First-principles data

DFT (PBEsol) run on ordered Mg0.5Hg0.5S (space group I4_1/amd, tetragonal) finished: average DOS within approximately ±0.2 eV of the Fermi level = 0.144 states/eV per atom
DFT (r2SCAN) run on Sc5Cr (space group Cmmm, orthorhombic) (remark: not the ground state) finished: volumetric mass density = 3.328 g/cm3, mean nearest-neighbour (NN) spacing = 2.954 Å, length of lattice vector a = 5.044 Å, lattice parameter b = 15.80 Å, unit cell dimension c = 3.465 Å, mean first-shell distance at the Sc site = 3.291 Å
hybrid DFT (HSE06) run on CdPbF6 (space group R-3, rhombohedral), on the lattice of MgPbF6 finished: softest optical mode frequency at q = 0 (negative if unstable) = 96.43 cm^-1
r2SCAN+SOC run on MgTlInCl4 (space group Cm, monoclinic) finished: me* = 0.78 m₀
DFT (r2SCAN) run on Mg2LaAs2 (space group P-3m1) finished: average volume per atom = 24.1 Å³/atom
DFT (r2SCAN) run on Rb2NaRhI4Br2 (space group C2/m, monoclinic) finished: mean clamped-ion dielectric constant = 3.651, n∞ (orientational average) = 1.911
DFT (r2SCAN) run on Ti2Ru3AgAl2 (space group P4/mmm, tetragonal) finished: average DOS within approximately ±0.2 eV of the Fermi level = 0.221 states/eV per atom
DFT (r2SCAN) run on Mg3ZrSc2Pd6 (space group Immm, orthorhombic) finished: volumetric mass density = 7.255 g/cm3, mean nearest-neighbour (NN) spacing = 2.800 Å, length of lattice vector a = 4.583 Å, lattice parameter b = 6.497 Å, unit cell dimension c = 13.72 Å, average nearest-neighbor distance at the 8-coordinate Sc site = 2.811 Å
PET-OMAD-S (machine-learned potential) run on SrAuCuSi2 (space group I-4m2, tetragonal), +1.6% uniaxial strain along [001] finished: average volume per atom = 18.2 Å³/atom
LDA (VWN) run on ordered TlI0.5Cl0.5 (space group Amm2, orthorhombic), +1% biaxial strain in the (001) plane, other dimensions held finished: theoretical direct band gap = 1.556 eV
MACE-MPA-0 (machine-learned potential) run on TaPd2 (space group Cmcm, orthorhombic) (remark: doubtful) finished: average volume per atom = 16.1 Å³/atom [lab value: TaPd2 (Immm): volume = 15.36 Å³/atom (diffraction)]
HSE06+D3(BJ) run on Sn2TaSe4Te2 (space group C2/m, monoclinic) finished: formation energy per atom = -0.41 eV atom⁻¹